Computed values

formula, space group, system, functional, net magnetic moment μ [μB per atom], observed
NiBrI, R3m, "+4.5% biaxial strain in the (0001) plane, other dimensions held", rev-vdW-DF2, 0.00, -
monoclinic Na2Fe3TaO8, "C2/m, No. 12", -, r²SCAN, 0.36, -
rhombohedral CoPd, "R-3m, No. 166", [0001] axis strained uniaxially by +1.5%, GGA-PBE, 1.08, "unstrained CoPd (alloy, Fm-3m): saturation moment per atom = 1.165 μB (magnetic induction)"
monoclinic CdMnS2, "C2/m, No. 12", -, LDA, 0.00, -
rhombohedral MnFeO3, "R3c, No. 161", 12 GPa, GGA-PBEsol, 0.60, -
orthorhombic Fe2CoPt, "Cmcm, No. 63", shear strain of +1.5% between the [010] and [100] directions, GGA-PBEsol, 1.84, -
tetragonal Sr3Zr2RuO9, "P4/mmm, No. 123", -, r²SCAN+rVV10, 0.14, -
monoclinic ordered MnS0.5Te0.5, "Pm, No. 6", [100] axis strained uniaxially by +0.75%, GGA-PBEsol, 0.00, -